First-principles data

- CsRbCu$_{2}$BrCl$_{3}$ (Cm): GGA-PBEsol ΔH$_{f}$ -1.2 eV atom⁻¹
- TiGeO$_{4}$ (I$\bar{4}$m2), +1.2% equibiaxial strain in (001): HSEsol calculated VBM–CBM gap 4.0 eV
- Nb (niobium metal) (Fddd), under 9 GPa pressure: AM05 cell volume per atom 17 Å³ per atom; vs expt.: Nb (Im-3m) at ambient pressure: volume = 17.98 Å³/atom (diffraction)
- AlBi7Ga6 (R3m, No. 160): r²SCAN ΔH$_{f}$ 0.0 eV atom⁻¹
- ordered Si$_{0.5}$Ge$_{0.5}$ (Imm2), under 0.5 GPa pressure: PBEsol on HSE06 bands with spin–orbit coupling (remark: doubtful) 300 K electron mobility averaged over x, y and z 4798 cm²/Vs, hole mobility μ$_{h}$ at 300 K (averaged over directions) 1733 cm²/Vs
- KLu$_{2}$FeS$_{6}$ (R$\bar{3}$): GGA-PBEsol cell volume per atom 23 Å³ per atom
- In$_{4}$AlAs$_{3}$Sb$_{2}$ (R3m): GGA-PBEsol lowest zone-center optical phonon frequency (negative if imaginary) 26.70 cm-1
- SiSe$_{2}$ (silicon diselenide) (P$\bar{3}$m1), cell parameters taken from SiS$_{2}$: optB88-vdW (remark: without LO-TO splitting) highest-frequency Γ mode without LO–TO splitting 511 cm-1; vs expt.: unstrained SiSe2 (bulk chain structure of edge-sharing tetrahedra, Ibam): highest zone-centre phonon = 515 cm⁻¹ (Raman)
- KLi$_{2}$Bi (Pmmn): HSE calculated VBM–CBM gap 0.8 eV
- Sr$_{2}$InO$_{3}$Cl (P4/nmm): r²SCAN ΔH$_{f}$ -2.6 eV atom⁻¹
- Cu2GaAl (C2/m): GGA-PBEsol cell volume per atom 13 Å³ per atom
- MgCdVO$_{4}$ (Cm): GGA-PBEsol polycrystalline transverse sound velocity 2.901 km s⁻¹, elastic-constant Debye temperature T$_{D}$ 422.4 K
- In2Al2NP3 (Amm2), -4.5% biaxial strain in the (001) plane: r²SCAN lowest zone-center optical phonon frequency (negative if imaginary) 45.41 cm-1
- hexagonal cadmium selenide, uniaxial strain ε = +0.75% along [11$\bar{2}$0]: PET-MAD-S 1.6 (machine-learned potential) (remark: doubtful) mean κ$_{lat}$ (T = 300 K) 7.391 W/(m K), κ$_{L}$ perpendicular to c at 300 K 7.054 W/(m K), phonon thermal conductivity along the c-axis at 300 K 8.065 W/(m K), Tr(κ$_{L}$)/3 at 300 K with zero isotopic mass variance 7.555 W/(m K); vs expt.: CdSe (hexagonal, P63mc): thermal conductivity = 6.9 W/(m K) (single crystal, along c, undoped); unstrained CdSe (P63mc): thermal conductivity = 0.063 W/(cm K), or 6.3 W/(m K) (300 K); unstrained CdSe (hexagonal, point group 6mm, P63mc): thermal conductivity = 6.2 W/(m K) (single crystal, in the basal plane, 293 K)
- Sr$_{2}$PdH$_{4}$ (I4/mmm): SCAN cell volume per atom 15 Å³ per atom
- Ca4GeSe5 (I4): HISS+SOC calculated smallest direct gap 3.268 eV, hole conductivity effective mass (directional harmonic mean) 0.681 m₀
- WMo$_{2}$Pt (P4/mmm): EAM (force field) K$_{0}$ 148 GPa
- TiRhNiCu (Pmmm), cell parameters taken from HfRhNiCu: r²SCAN (remark: without LO-TO splitting) highest-frequency Γ mode without LO–TO splitting 219 cm-1
- Zr$_{2}$As (I4/mmm), cell parameters taken from Ti$_{2}$As: r²SCAN lowest zone-center optical phonon frequency (negative if imaginary) 121.8 cm-1
- Co2FeAl (Fm-3m), +1.5% uniaxial strain along [111], other dimensions held: r²SCAN mean nearest-neighbour distance 2.454 Å, shortest Al–X distance (X in the first shell) 2.455 Å, distance from Al to its farthest first-shell neighbor 2.485 Å
- In$_{5}$NSb$_{4}$ (I$\bar{4}$): HSE cell volume per atom 30 Å³ per atom
- Ge (germanium) (Cmcm): PET-OMAD-S (machine-learned potential) cell volume per atom 25 Å³ per atom; vs expt.: Ge (Fd-3m): volume = 22.64 Å³/atom (298 K, diffraction)
- Rb$_{5}$H$_{4}$Cl (Immm): r²SCAN total (electronic + ionic) dielectric constant 8
- CdHfO$_{3}$ (cadmium hafnate) (Cmcm): r2SCAN+D3(BJ) total (electronic + ionic) dielectric constant 28